{"compound": "MgCd2HgSe4", "space_group": "P3m1, #156", "method": "PET-OMat-S (machine-learned potential)", "enthalpy of formation [eV per atom]": -0.67}
{"compound": "CuTlSeS", "space_group": "P-4", "method": "PET-MAD-S 1.6 (machine-learned potential)", "enthalpy of formation [eV per atom]": -0.33}
{"compound": "Hg2Pb3SSe4", "space_group": "R3m, #160", "method": "PBEsol", "enthalpy of formation [eV per atom]": -0.24}
{"compound": "Sc2InO", "space_group": "R-3m", "method": "r2SCAN", "enthalpy of formation [eV per atom]": -1.84}
{"compound": "molybdenum diphosphide", "space_group": "Pa-3, #205", "method": "PBEsol", "enthalpy of formation [eV per atom]": 0.22}
{"compound": "In6PAs5", "space_group": "C222", "method": "PET-MAD-S 1.6 (machine-learned potential)", "enthalpy of formation [eV per atom]": -0.38}
{"compound": "Ru4Au5", "space_group": "I4/mmm, #139", "method": "r²SCAN+rVV10", "enthalpy of formation [eV per atom]": 0.32}
{"compound": "Zr4HfCrN6", "space_group": "C2/m, #12", "method": "HSE06", "enthalpy of formation [eV per atom]": -1.35}
{"compound": "Ru3Ni", "space_group": "Imm2, #44", "method": "r2SCAN", "enthalpy of formation [eV per atom]": 0.13}
{"compound": "Cu2InSn", "space_group": "Pmmn, #59", "system": "started as Pmmn", "method": "PET-OMat-S (machine-learned potential)", "enthalpy of formation [eV per atom]": 0.00}
{"compound": "Ir4CuNi3", "space_group": "Fmm2, #42", "method": "PET-OMat-S (machine-learned potential)", "enthalpy of formation [eV per atom]": 0.04}
{"compound": "Mg4TaAg5", "space_group": "P4/mmm, #123", "method": "HSE06", "remark": "doubtful: it includes the strain energy of another functional's geometry", "enthalpy of formation [eV per atom]": -0.05}
{"compound": "LaNi", "space_group": "Cmcm, #63", "method": "MACE-MPA-0 (machine-learned potential)", "enthalpy of formation [eV per atom]": -0.34, "experiment": "formation enthalpy -49.6 kJ/mol (298 K, high temperature calorimetry)"}
{"compound": "tungsten(VI) oxide", "space_group": "P6/mmm, #191", "method": "PBEsol", "enthalpy of formation [eV per atom]": -1.90, "experiment": "WO3 (P21/c): formation enthalpy -201.45 kcal/mol, or -2.1839 eV/atom (298 K, yellow form)"}
{"compound": "Ta2WNbSe8", "space_group": "P-6m2, #187", "method": "HSE06+D3(BJ)", "remark": "doubtful: it includes the strain energy of another functional's geometry", "enthalpy of formation [eV per atom]": -0.83}
{"compound": "Sc2Al3SiGe", "space_group": "P-1, #2", "system": "P-1 order with 100% unlike pairs", "method": "r2SCAN", "enthalpy of formation [eV per atom]": -0.54}
{"compound": "CaNbB4", "space_group": "P6/mmm, #191", "method": "LDA", "enthalpy of formation [eV per atom]": -0.62}
{"compound": "Cr4Mo3", "space_group": "C2/m, #12", "method": "r2SCAN", "remark": "doubtful: the reference from which the result counts may be unsound", "enthalpy of formation [eV per atom]": 0.26}
{"compound": "Hf2W2C3", "space_group": "C2/m, #12", "method": "r2SCAN", "enthalpy of formation [eV per atom]": -0.65}
{"compound": "arsenic pentaselenide", "space_group": "C2/m, #12", "method": "LDA", "remark": "doubtful: it includes the strain energy of another functional's geometry", "enthalpy of formation [eV per atom]": 0.00}
{"compound": "ZrW2NbC4", "space_group": "C2/m", "method": "BLYP", "enthalpy of formation [eV per atom]": -0.42}
{"compound": "Ti3ZrC4", "space_group": "Cmmm", "method": "MACE-MPA-0 (machine-learned potential)", "enthalpy of formation [eV per atom]": -0.82}
{"compound": "CoNi4Si10", "space_group": "C2/m, #12", "method": "PBEsol", "enthalpy of formation [eV per atom]": -0.50}
{"compound": "Ti4GeC2P", "space_group": "P-6m2", "method": "PBEsol", "enthalpy of formation [eV per atom]": -1.01}
{"compound": "CaSn2Te3", "space_group": "P-3m1", "method": "LDA", "enthalpy of formation [eV per atom]": -0.72}
{"compound": "FeCo2Sn", "space_group": "P4/mmm", "method": "LDA", "remark": "doubtful: it relaxed to a cell whose proportions differ from the given one's by over 8%", "enthalpy of formation [eV per atom]": 0.04}
{"compound": "Ir2Cu4Al", "space_group": "C2/m, #12", "method": "LDA", "remark": "doubtful: it includes the strain energy of another functional's geometry", "enthalpy of formation [eV per atom]": -0.16}
{"compound": "zircon-type LuPO4", "space_group": "I41/amd", "method": "MACE-MPA-0+D3(BJ) (machine-learned potential)", "enthalpy of formation [eV per atom]": -3.31, "experiment": "formation enthalpy -1956 kJ/mol, or -3.378 eV/atom (powder, 298.15 K, oxide-melt solution calorimetry)"}
{"compound": "Cd2Si", "space_group": "Fm-3m", "method": "PET-OMAD-S (machine-learned potential)", "enthalpy of formation [eV per atom]": 0.19}
{"compound": "MgZrNi4", "space_group": "F-43m, #216", "method": "RPA@r²SCAN", "enthalpy of formation [eV per atom]": -0.38}
{"compound": "HgZn5S5Se", "space_group": "P3m1", "method": "r2SCAN", "enthalpy of formation [eV per atom]": -0.80}
{"compound": "Na2PbI4", "space_group": "Imma", "system": "Imma order with 46% unlike pairs", "method": "HSE06", "enthalpy of formation [eV per atom]": -1.15}